Compound, Symmetry, System, Method, Remark, Result, expt.
RuCo₃Si₄ (ruthenium cobalt silicide), R3, -, DFT (PBE), -, density of states within about 0.2 eV of the Fermi level 0.561 states/eV per atom; spin polarisation near the Fermi level -49.07 %; largest spin moment on one atom 0.292 μB, -
intermetallic Fe₂Pt₃Ni₃, P4̄m2, -, SCAN, -, net magnetic moment 1.31 μB per atom, -
TlAl₂CSb, P4mm, -, DFT-LDA, -, lowest optical phonon at the zone centre (negative if imaginary) 48.25 cm⁻¹, -
wurtzite gallium nitride, P6₃mc, "under uniaxial strain of +2% in the [11̄00] direction, other dimensions fixed", WC, doubtful, "uniaxial stress, positive in tension 6.312 GPa", -
InGaNAs, R3m, -, SCAN, -, density of states within about 0.2 eV of the Fermi level 0.082 states/eV per atom, -
indium(I) chloride (InCl), Cmcm, uniaxial strain ε = -2.4% along [010], DFT (PBEsol), -, lattice constant a 4.266 Å; lattice constant b 11.61 Å; lattice constant c 4.406 Å; density 4.576 g/cm³; mean distance to the nearest neighbour 2.807 Å; shortest distance from In to its first shell of neighbours 2.807 Å, unstrained InCl (Cmcm): density = 4.18 g/cm³ (red form)
zinc-blende CdTe, F-43m, +3% biaxial strain in the (111) plane, DFT (PBEsol), -, calculated band gap 0.45 eV, "unstrained CdTe (zinc blende, F-43m): band gap = 1.5 eV"
NbTi₃O₈ (niobium titanium oxide), P2/m, -, r2SCAN meta-GGA, -, density of states within about 0.4 eV of the Fermi level 0.329 states/eV per atom, -
Al₂GaP₂As, P3m1, +1.5% equibiaxial strain in (101̄0), DFT (PBE), -, lattice constant c 9.813 Å; density 3.248 g/cm³; mean distance to the nearest neighbour 2.416 Å; shortest distance from Ga to its first shell of neighbours 2.414 Å; longest distance from Ga to its first shell of neighbours 2.464 Å; strain normal to the (10-10) plane -0.885 %, -
InTe, -, "sheet, on the lattice of InSe", DFT-LDA, -, calculated smallest direct gap 1.602 eV, -
Sn4S7Se, R3m, -, DFT-LDA, -, formation energy -0.48 eV per atom, -
greenockite (cadmium sulphide), -, +2.4% equibiaxial strain in (0001), DFT (PBEsol), -, lowest optical phonon at the zone centre (negative if imaginary) 42.87 cm⁻¹, -
dicobalt silicide (Co₂Si), P6₃/mmc, -, DFT (PBE), -, density of states within about 0.2 eV of the Fermi level 0.928 states/eV per atom, -
Ge₂Y₂O₅, P3̄m1, -, DFT-LDA, -, volume 13.9 Å³ per atom, -
HfWO₅ (hafnium tungsten oxide), Pmn2₁, -, DFT (PBE), doubtful, hole mass (harmonic mean over directions) 4.114 m_e, -
MnSe₂O₆, P2₁/c, uniaxial strain ε = -1.5% along [001], r2SCAN meta-GGA, doubtful, mean electron effective mass 1.36 electron masses, -
zincblende SiGe, F4̄3m, -, PBE+D2, -, calculated smallest direct gap 1.561 eV, -
Ge₁₅Si, P3m1, +1.2% equibiaxial strain in (0001), GFN1-xTB (tight binding), -, "energy relative to the unstrained cell 3.004 meV/atom; mean in-plane stress, positive in tension 1.612 GPa", -
TaNbS₈ (tantalum niobium sulfide), P422, -, DFT (PBE), -, density of states within about 0.2 eV of the Fermi level 0.235 states/eV per atom, -
Co2GeSi, P4/mmm, at 8 GPa, DFT (PBE), -, lattice constant a 2.722 Å; lattice constant c 6.035 Å; density 8.118 g/cm³; mean distance to the nearest neighbour 2.401 Å; mean distance from the Co site to its 13 nearest neighbours 2.553 Å, -
NaH2Sb3O9, P-1, -, r2SCAN meta-GGA, doubtful, lattice constant c 8.239 Å; mean distance from the Sb site to its first shell of neighbours 1.948 Å, -
intermetallic AgZn, R3̄m, -, vdW-DF-cx, -, density of states within about 0.2 eV of the Fermi level 0.276 states/eV per atom, -
intermetallic MnFe₂Pt₄Ni₅, Pmm2, uniaxial strain ε = +1.5% along [100], DFT (PBEsol), -, net magnetic moment 1.18 μB per atom, -
C54 titanium disilicide, Fddd, uniaxial strain ε = +1.5% along [100], DFT (PBE), -, lattice constant a 4.881 Å; lattice constant b 8.256 Å; lattice constant c 8.553 Å; density 4.010 g/cm³; mean distance to the nearest neighbour 2.549 Å; shortest distance from Ti to its first shell of neighbours 2.564 Å, "TiSi2 (Fddd): a = 4.8, b = 8.268, c = 8.552 Å (diffraction, on the paper's own axes); unstrained TiSi2 (Fddd): density = 4.1 g/cm³"
intermetallic LiPbBi, F4̄3m, -, MACE-MPA-0 (machine-learned potential), -, shear modulus (Hill average) 1.80 GPa; Young's modulus (Hill average) 5.28 GPa; elastic constant C11 32.26 GPa; elastic constant C12 26.53 GPa; elastic constant C44 1.30 GPa; Poisson's ratio (Hill average) 0.469, -
In2AsP, P3m1, +1% biaxial strain in the (0001) plane, DFT (PBEsol), -, volume 27.2 Å³ per atom, -
GeSi₂N₄, P2₁/m, -, GFN1-xTB (tight binding), -, hole mass (harmonic mean over directions) 2.071 m_e, -
WN2, P63/mmc, -1.2% uniaxial strain along [0001], PBE0@PBE, -, calculated band gap 2.68 eV, -
calcite-type GaBO3, R-3c, -, DFT-LDA, -, calculated band gap 4.30 eV, -
In₃GaP₄ (indium gallium phosphide), P3m1, uniaxial strain ε = +1% along [11̄00], r2SCAN meta-GGA, -, "energy relative to the unstrained cell 0.772 meV/atom; uniaxial stress, positive in tension 1.024 GPa", -
CaRuO3, I4/mcm, -, r2SCAN meta-GGA, -, density of states within about 0.4 eV of the Fermi level 0.323 states/eV per atom; spin polarisation near the Fermi level -87.95 %; largest spin moment on one atom 1.438 μB, -
Ba₃ZrHf₂O₉ (barium zirconium hafnium oxide), P4/mmm, -, MACE-MPA-0 (machine-learned potential), -, bulk modulus 156 GPa, -